DFT results

Experimentally, Fe3Al2Si3 (P-1) has a bulk modulus of 152 GPa (polycrystal, 98% dense, ultrasonic sound velocities). When Fe$_3$Al$_2$Si$_3$ [P$\bar{1}$, No. 2] is calculated with r2SCAN, the pressure coefficient of the band gap dE_g/dP is 0.3 meV/GPa, the computed change in band gap per unit volumetric strain is -0.06 eV, the computed rate of change of the minimum vertical gap with the natural logarithm of volume is -0.62 eV and the bulk modulus under hydrostatic loading is 187 GPa.
When Cu$_2$ZnGeTeS$_3$ [Cm, No. 8] is calculated with r2SCAN, the pressure coefficient of the band gap dE_g/dP is 46.8 meV/GPa, the computed change in band gap per unit volumetric strain is -3.42 eV, the computed rate of change of the minimum vertical gap with the natural logarithm of volume is -3.42 eV and the bulk modulus under hydrostatic loading is 73.0 GPa.